When a 2D sheet of WSSe is calculated with DFT-PBE (remark: without LO-TO splitting), the top zone-centre optical mode is 403 cm^-1.
When Mg₂HgO₃ (Cm) is calculated with DFT-PBE (remark: doubtful), the orientationally averaged effective hole mass (harmonic average) is 2.682 m0.
We ran r2SCAN0 on HfTiO4 (I41/amd) and found that its theoretical minimum direct band gap is 6.420 eV.
We ran DFT (LDA) on CuO (P6₃/mmc) (pressurized to 1 GPa) (remark: doubtful) and found that its N(E) within ~0.4 eV of E_F is 0.903 states/eV per atom.
We ran PBE+D3 on K5AgSe3 (P-62m) and found that its E_form is -0.87 eV/atom.
When Zr₂SrBaO₆ (P4/mmm) ((001) biaxial strain, ε = +3%) is calculated with TPSS, the electron effective mass is 0.52 m0.
We ran PBEsol+D3 on GaInPAs (Cm) ((001) biaxial strain, ε = -1.5%) and found that its strain energy per atom is 3.976 meV/atom and its average in-plane normal stress (+ tensile, − compressive) is -1.802 GPa.
We ran SevenNet-l3i5 (machine-learned potential) on TiAl2 (Cmmm) and found that its E_form is -0.47 eV/atom.
When Al₂YLuO₆ (R32) ((0001) biaxial strain, ε = -1%) is calculated with DFT-PBE, the strain energy per atom is 3.391 meV/atom and the average in-plane normal stress (+ tensile, − compressive) is -5.061 GPa.
When InGa₂PBi₂ (I4̄m2) ((001) biaxial strain, ε = -1.5%) is calculated with DFT-PBEsol, the strain energy per atom is 2.929 meV/atom and the average in-plane normal stress (+ tensile, − compressive) is -0.993 GPa.
When GeC₇ (P4̄3m) is calculated with GW (G0W0 from PBE), the theoretical energy band gap is 3.49 eV.
We ran DFT-PBEsol on B20 CoSi (P2₁3) ((001) biaxial strain, ε = -1.5%) and found that its density ρ is 6.973 g/cc, its average nearest-neighbour interatomic distance is 2.284 Å, its shortest Si–neighbor distance in the first coordination shell is 2.284 Å, its longest Si–X distance (X = first-shell neighbor) is 2.724 Å and its out-of-plane strain normal to (001) is 1.246 %. Experimentally, unstrained CoSi (P213) has a density of 6.56 g/cm³ (300 K).
We ran DFT-HSE06 on CoBr2 (P-3m1) and found that its theoretical energy band gap is 3.33 eV. Measurements on CoBr2 (P-3m1) find a band gap of 3.0 eV (film, 1 layer, scanning tunnelling spectroscopy).
We ran DFT-PBEsol on BaSrTi2O6 (P4/mmm) and found that its density ρ is 5.654 g/cc, its average nearest-neighbour interatomic distance is 2.121 Å, its a-axis lattice constant is 3.941 Å, its c-axis lattice parameter is 7.877 Å and its mean bond length between the Ti site and its 6 nearest neighbours is 1.970 Å.
We ran HSE06@PBE on Li2NbTaO6 (R3) and found that its theoretical energy band gap is 6.00 eV.
We ran r2SCAN+rVV10 on Sn₂Au₂PdSb (P4̄m2) (remark: doubtful: it includes the strain energy of another functional's geometry) and found that its E_form is -0.02 eV/atom.